CuC5NH5Cl3 (P-1): theory against experiment

Volume: calculated: r2SCAN+rVV10 12.01 Å³/atom | expt.: 12.58 Å³/atom (293 K, diffraction)